LiSrHfNbO$_{6}$ (F$\bar{4}$3m, cubic) by HSE06 -> calculated smallest direct gap 4.020 eV
Y$_{2}$Zr$_{2}$S$_{7}$ (Fd$\bar{3}$m, cubic) by PBEsol -> calculated smallest direct gap 0.597 eV
C$_{28}$H$_{32}$HgO$_{9}$ (C2, monoclinic) by GW (G0W0@r²SCAN) -> calculated smallest direct gap 4.494 eV
CTe2 (R-3c) by HSE06+D3(BJ) -> calculated smallest direct gap 1.692 eV
ZrHfO4 (R-3m) by LAK -> calculated smallest direct gap 4.176 eV
As$_{2}$TeO$_{6}$ (Aea2, orthorhombic) by SCAN -> calculated smallest direct gap 1.149 eV
C$_{2}$N$_{2}$Se$_{3}$ (Pnma, orthorhombic) by evGW@r²SCAN -> calculated smallest direct gap 4.584 eV
Rb$_{2}$K$_{2}$AuBr$_{2}$Cl (P2/m, monoclinic), +3.6% biaxial strain in the (001) plane by revPBE0 -> calculated smallest direct gap 4.630 eV
LaInO$_{3}$ (Pnma, orthorhombic), on the lattice of LaMnO3 by r2SCAN -> calculated smallest direct gap 4.687 eV
Mg2C (Fm-3m), -2.25% biaxial strain in the (001) plane by HSE06 -> calculated smallest direct gap 2.655 eV, hole mass (harmonic mean over directions) 0.643 m_e, energy relative to the unstrained cell 13.32 meV/atom, mean in-plane stress, positive in tension -7.518 GPa
YF$_{3}$ (Pmmn, orthorhombic) by PBE0-1/3 -> calculated smallest direct gap 11.05 eV
CdZn$_{3}$SnO$_{6}$ (R3m, rhombohedral) by GW (G0W0@HSE06) -> calculated smallest direct gap 1.620 eV
Ge$_{2}$SeTe (Pmn2$_{1}$, orthorhombic) by HSE06 -> calculated smallest direct gap 1.046 eV
ZnAl$_{2}$SiN$_{4}$ (I$\bar{4}$2m, tetragonal), on the lattice of ZnAl2GeN4 by HSE06 -> calculated smallest direct gap 4.811 eV
CsZnP (P$\bar{6}$m2, hexagonal) by HSE06 -> calculated smallest direct gap 1.510 eV, shear modulus (Hill average) 24.18 GPa, Young's modulus (Hill average) 59.25 GPa, elastic constant C11 96.06 GPa, elastic constant C12 27.35 GPa, elastic constant C13 7.70 GPa
CuNbO$_{3}$ (P2$_{1}$/c, monoclinic), -2% biaxial strain in the (001) plane by HLE16 -> calculated smallest direct gap 0.954 eV [observed: unstrained CuNbO3 (C2/m): smallest direct gap = 2.09 eV (powder, diffuse reflectance)]